CaWO4 in P2/c | r2SCAN+rVV10 | ω_max(Γ) without LO-TO splitting 916 cm^-1 | wavenumber of the most intense Raman band in the 120–400 cm⁻¹ region 270 cm^-1 | dS/dΩ of the strongest Raman line within 120–400 cm⁻¹ 120.3 10⁻⁹ per cm and steradian | differential Raman cross-section per unit volume summed over all non-LO lines between 120 and 400 cm⁻¹ 247.6 10⁻⁹ per cm and steradian | integrated intensity of the strongest Raman peak between 120 and 400 cm⁻¹ relative to the whole spectrum 10 % [experimental value: CaWO4 (I41/a): highest zone-centre phonon = 911 cm⁻¹ (room-temperature Raman scattering)]
beta-PtO2 in Pnnm | r2SCAN+rVV10 | ω_max(Γ) without LO-TO splitting 721 cm^-1 | ν (strongest Raman line) 262 cm^-1 | dS/dΩ of the strongest Raman line with ω > 50 cm⁻¹ 10019.2 10⁻⁹ per cm and steradian | total Raman dS/dΩ (non-LO modes with ω > 50 cm⁻¹) 15864.0 10⁻⁹ per cm and steradian | Raman peak area ratio A_strongest/A_total for non-LO modes above 50 cm⁻¹ 63 % [experimental value: PtO2 (α, P-3m1): highest zone-centre phonon = 560 cm⁻¹ (Eg, highest of Raman-active modes only, Raman scattering)]
CaCl2F8 in I422, no. 97 | r2SCAN | ω_max(Γ) without LO-TO splitting 529 cm^-1 | wavenumber of the most intense Raman band in the 120–400 cm⁻¹ region 398 cm^-1 | dS/dΩ of the strongest Raman line within 120–400 cm⁻¹ 265.2 10⁻⁹ per cm and steradian | differential Raman cross-section per unit volume summed over all non-LO lines between 120 and 400 cm⁻¹ 538.4 10⁻⁹ per cm and steradian | integrated intensity of the strongest Raman peak between 120 and 400 cm⁻¹ relative to the whole spectrum 24 %
ordered Hf0.5Zr0.5H in Pmmm, no. 47 | r2SCAN | ω_max(Γ) without LO-TO splitting 1347 cm^-1 | lowest optical phonon frequency 131 cm^-1 | vibrational frequency of hydrogen moving in phase with its own copies 1259 cm^-1
Li5P in P6/mmm | r2SCAN | ω_max(Γ) without LO-TO splitting 485 cm^-1 | lowest optical phonon frequency -73 cm^-1
LaAu3In4 in P4/mmm, no. 123 | r2SCAN | ω_max(Γ) without LO-TO splitting 157 cm^-1 | lowest optical phonon frequency 31 cm^-1 | vibrational frequency of lanthanum moving in phase with its own copies 64 cm^-1
ScFe4Si2 in Pnnm | r2SCAN | ω_max(Γ) without LO-TO splitting 424 cm^-1 | lowest optical phonon frequency 149 cm^-1 | vibrational frequency of scandium moving in phase with its own copies 206 cm^-1
RbCuS in Pnma, no. 62 | r2SCAN+rVV10 | ω_max(Γ) without LO-TO splitting 424 cm^-1 | ν (strongest Raman line) 151 cm^-1 | dS/dΩ of the strongest Raman line with ω > 50 cm⁻¹ 38.2 10⁻⁹ per cm and steradian | total Raman dS/dΩ (non-LO modes with ω > 50 cm⁻¹) 109.3 10⁻⁹ per cm and steradian | Raman peak area ratio A_strongest/A_total for non-LO modes above 50 cm⁻¹ 35 %
LuRhIn5 in P4/mmm | r2SCAN | ω_max(Γ) without LO-TO splitting 191 cm^-1 | lowest optical phonon frequency 74 cm^-1 | vibrational frequency of lutetium moving in phase with its own copies 92 cm^-1
CsIn4As2 in I4/mmm, no. 139 | r2SCAN | ω_max(Γ) without LO-TO splitting 215 cm^-1 | lowest optical phonon frequency 21 cm^-1 | vibrational frequency of cesium moving in phase with its own copies 32 cm^-1
wolframite InTaO4 | r2SCAN | ω_max(Γ) without LO-TO splitting 821 cm^-1 | wavenumber of the most intense Raman band in the 120–400 cm⁻¹ region 361 cm^-1 | dS/dΩ of the strongest Raman line within 120–400 cm⁻¹ 94.4 10⁻⁹ per cm and steradian | differential Raman cross-section per unit volume summed over all non-LO lines between 120 and 400 cm⁻¹ 270.8 10⁻⁹ per cm and steradian | integrated intensity of the strongest Raman peak between 120 and 400 cm⁻¹ relative to the whole spectrum 15 % [experimental value: highest zone-centre phonon = 829 cm⁻¹ (powder, Raman scattering)]
NaZnAs in P4/nmm, no. 129 | r2SCAN | ω_max(Γ) without LO-TO splitting 229 cm^-1 | ν (strongest Raman line) 189 cm^-1 | dS/dΩ of the strongest Raman line with ω > 50 cm⁻¹ 1259.9 10⁻⁹ per cm and steradian | total Raman dS/dΩ (non-LO modes with ω > 50 cm⁻¹) 1968.0 10⁻⁹ per cm and steradian | Raman peak area ratio A_strongest/A_total for non-LO modes above 50 cm⁻¹ 64 %
ScSi2 in P6/mmm | r2SCAN | ω_max(Γ) without LO-TO splitting 447 cm^-1 | lowest optical phonon frequency 139 cm^-1 | rms vibrational wavenumber 251 cm^-1
SrS2 in I4/mcm | r2SCAN+D3 | ω_max(Γ) without LO-TO splitting 491 cm^-1 | ν (strongest Raman line) 478 cm^-1 | dS/dΩ of the strongest Raman line with ω > 50 cm⁻¹ 1135.3 10⁻⁹ per cm and steradian | Raman peak area ratio A_strongest/A_total for non-LO modes above 50 cm⁻¹ 64 % | total Raman dS/dΩ (non-LO modes with ω > 50 cm⁻¹) 1777.7 10⁻⁹ per cm and steradian [experimental value: SrS2 (C2/c): highest zone-centre phonon = 474 cm⁻¹ (nanostructure, Raman)]
YZn5 in P6/mmm, no. 191 | r2SCAN | ω_max(Γ) without LO-TO splitting 246 cm^-1 | lowest optical phonon frequency 77 cm^-1 | vibrational frequency of yttrium moving in phase with its own copies 133 cm^-1
Li3Pt2Bi2 in P-4m2, no. 115 | r2SCAN+rVV10 | ω_max(Γ) without LO-TO splitting 374 cm^-1
GdRhSnH2 in P63/mmc, no. 194 | r2SCAN | ω_max(Γ) without LO-TO splitting 1671 cm^-1 | lowest optical phonon frequency 70 cm^-1 | vibrational frequency of hydrogen moving in phase with its own copies 982 cm^-1
α-LiIO3 | r2SCAN | ω_max(Γ) without LO-TO splitting 816 cm^-1 | wavenumber of the most intense Raman band in the 120–400 cm⁻¹ region 327 cm^-1 | dS/dΩ of the strongest Raman line within 120–400 cm⁻¹ 240.5 10⁻⁹ per cm and steradian | differential Raman cross-section per unit volume summed over all non-LO lines between 120 and 400 cm⁻¹ 848.5 10⁻⁹ per cm and steradian | integrated intensity of the strongest Raman peak between 120 and 400 cm⁻¹ relative to the whole spectrum 13 % [experimental value: highest zone-centre phonon = 848 cm⁻¹ (single crystal, E1 polar mode, Raman)]
Li2CoGe in F-43m, no. 216 | r2SCAN | ω_max(Γ) without LO-TO splitting 437 cm^-1 | lowest optical phonon frequency 185 cm^-1 | rms vibrational wavenumber 285 cm^-1
Li2MgSnS4 in I-4, no. 82 | r2SCAN | ω_max(Γ) without LO-TO splitting 367 cm^-1 | wavenumber of the most intense Raman band in the 120–400 cm⁻¹ region 339 cm^-1 | dS/dΩ of the strongest Raman line within 120–400 cm⁻¹ 815.0 10⁻⁹ per cm and steradian | differential Raman cross-section per unit volume summed over all non-LO lines between 120 and 400 cm⁻¹ 1653.0 10⁻⁹ per cm and steradian | integrated intensity of the strongest Raman peak between 120 and 400 cm⁻¹ relative to the whole spectrum 46 %
Hg2SO4 in P2/c | r2SCAN+rVV10 | ω_max(Γ) without LO-TO splitting 1184 cm^-1 | wavenumber of the most intense Raman band in the 120–400 cm⁻¹ region 148 cm^-1 | dS/dΩ of the strongest Raman line within 120–400 cm⁻¹ 324.0 10⁻⁹ per cm and steradian | differential Raman cross-section per unit volume summed over all non-LO lines between 120 and 400 cm⁻¹ 692.9 10⁻⁹ per cm and steradian | integrated intensity of the strongest Raman peak between 120 and 400 cm⁻¹ relative to the whole spectrum 27 %
AlSbO4 in I-4, no. 82 | r2SCAN+rVV10 | ω_max(Γ) without LO-TO splitting 904 cm^-1 | wavenumber of the most intense Raman band in the 120–400 cm⁻¹ region 371 cm^-1 | dS/dΩ of the strongest Raman line within 120–400 cm⁻¹ 205.4 10⁻⁹ per cm and steradian | differential Raman cross-section per unit volume summed over all non-LO lines between 120 and 400 cm⁻¹ 288.5 10⁻⁹ per cm and steradian | integrated intensity of the strongest Raman peak between 120 and 400 cm⁻¹ relative to the whole spectrum 48 %
YRh2Si2 in I4/mmm, no. 139 | r2SCAN | ω_max(Γ) without LO-TO splitting 449 cm^-1 | lowest optical phonon frequency 137 cm^-1 | rms vibrational wavenumber 256 cm^-1
Ti3NiH4 in P4/mmm, no. 123 | r2SCAN | ω_max(Γ) without LO-TO splitting 1380 cm^-1 | lowest optical phonon frequency 134 cm^-1 | vibrational frequency of hydrogen moving in phase with its own copies 1254 cm^-1